{"compound": "O4 Si1 Ti1", "space_group": "Cmmm", "method": "DFT-PBE", "remark": "without LO-TO splitting", "top optical phonon [cm⁻¹]": 827}
{"compound": "Cl6 Cu1 K2 P1", "space_group": "Fm-3m", "method": "rev-vdW-DF2", "remark": "without LO-TO splitting", "top optical phonon [cm⁻¹]": 276}
{"compound": "Hf1 S2 Se2 Sn1", "space_group": "P2/m", "system": "-1.5% equibiaxial strain in (100)", "method": "PBE+D3(BJ)", "remark": "without LO-TO splitting", "top optical phonon [cm⁻¹]": 313}
{"compound": "Cu1 Li1 S1", "space_group": "P63/mmc", "method": "DFT (r2SCAN)", "remark": "without LO-TO splitting", "top optical phonon [cm⁻¹]": 362}
{"compound": "Cd1 Te1", "system": "-0.5% equibiaxial strain in (110)", "lab value": "unstrained Cd1 Te1 (F-43m): highest zone-centre phonon = 141 cm⁻¹ (Raman scattering)", "method": "PET-OMAD-S (machine-learned potential)", "remark": "without LO-TO splitting", "top optical phonon [cm⁻¹]": 145}
{"compound": "Ga1 In1 O3", "space_group": "R3c", "method": "DFT-PBEsol", "remark": "without LO-TO splitting", "top optical phonon [cm⁻¹]": 632}
{"compound": "Ca2 Hf1 O6 Sn1", "space_group": "P4/mmm", "method": "DFT-PBEsol", "remark": "without LO-TO splitting", "top optical phonon [cm⁻¹]": 832}
{"compound": "C2 Si1 Zr1", "space_group": "P63mc", "method": "PET-OMAD-S (machine-learned potential)", "remark": "without LO-TO splitting", "top optical phonon [cm⁻¹]": 781}
{"compound": "Pt1 Te2", "system": "nanosheet", "method": "MACE-MPA-0 (machine-learned potential)", "remark": "without LO-TO splitting", "top optical phonon [cm⁻¹]": 166}
{"compound": "O6 Sr2 Ti1 Zr1", "space_group": "P4/mmm", "method": "DFT-PBE", "remark": "without LO-TO splitting", "top optical phonon [cm⁻¹]": 787}
{"compound": "N1 Se1 Ta1", "space_group": "P21/c", "method": "SevenNet-0 (machine-learned potential)", "remark": "doubtful: it relaxed to a cell whose proportions differ from the given one's by over 8%; without LO-TO splitting", "top optical phonon [cm⁻¹]": 578}
{"compound": "Cd1 Hg1 S3 Zn1", "space_group": "P3m1", "system": "+1% equibiaxial strain in (0001)", "method": "Stillinger-Weber (force field)", "remark": "without LO-TO splitting", "top optical phonon [cm⁻¹]": 439}